SnTaS4 (space group P-6m2, No. 187) | PBE+D3(BJ) | volume per atom: 20.3 Å3/atom
CdTe (space group P6422, No. 181), +2% uniaxial strain along [0001] | PBE | volume per atom: 32.5 Å3/atom [observed: unstrained CdTe (F-43m): volume 34.01 Å³/atom (diffraction)]
Cu2Au (space group I4/mmm, No. 139) | BLYP | average DOS within approximately ±0.2 eV of the Fermi level: 0.294 states/eV per atom | avg. Fermi velocity v_F: 10.65 10⁵ m/s
SnTiPb2O6 (space group Amm2, No. 38) | SevenNet-0 (machine-learned potential) (remark: without LO-TO splitting) | maximum zone-center phonon frequency (no LO-TO splitting): 750 1/cm
RbKBi2O4 (space group C2) | SevenNet-0+D3(BJ) (machine-learned potential) | Hill-averaged shear modulus G_H: 15.73 GPa | aggregate Young's modulus Y (VRH): 39.62 GPa | isotropic Poisson ratio (VRH): 0.260 | polycrystalline longitudinal sound velocity: 2.788 km s⁻¹ | transverse elastic wave velocity in the polycrystal: 1.589 km s⁻¹ | Debye temperature (elastic): 193.0 K
WTiZnO6 (space group Cm, No. 8), +2% uniaxial strain along [100], other dimensions held | LDA | theoretical energy band gap: 2.67 eV
ZnSnSSe (space group R3m, No. 160) | GLLB-SC | theoretical energy band gap: 1.18 eV
AsI3, sheet | PBE+D3(BJ) | ionisation energy: 6.20 eV